First-principles data

| formula | space group | case | functional | modulus of elasticity in shear [GPa] | Young's modulus E [GPa] | experiment |
|---|---|---|---|---|---|---|
| WNiSi | P6̄2m | - | r2SCAN | 100 | 267 | - |
| Gd₂Rh₂Pd₂P₃ | I4̄m2 | - | r2SCAN | 48 | 129 | - |
| RbY2F7 | Cmmm | - | r2SCAN | 25 | 67 | - |
| Lu₃CdN | Pm3̄m | - | r2SCAN | 79.6 | 189 | - |
| GdPt₂B | P6₂22 | - | r2SCAN | 50 | 137 | - |
| TlPdF₆ | P4₂/m | - | r2SCAN | 29 | 78 | - |
| half-Heusler DyAuSn | - | - | r2SCAN | 47 | 121 | - |
| phosphorus oxynitride | Pmn2₁ | - | r2SCAN | 88 | 201 | - |
| monoclinic K2ReBr6 | P21/c | - | r2SCAN+rVV10 | 7 | 17 | - |
| LaTaOs₄Ge₃ | I4mm | - | r2SCAN | 87.7 | 227 | - |
| technetium mononitride | P6₃mc | no spin | r2SCAN | 80 | 219 | - |
| epsilon-iron monosilicide | - | - | PBE | 142 | 350 | shear modulus = 116.5 GPa (ultrasonic interferometry with synchrotron X-rays), Young's modulus = 312 GPa (polycrystal, 273 K, flexural resonance) |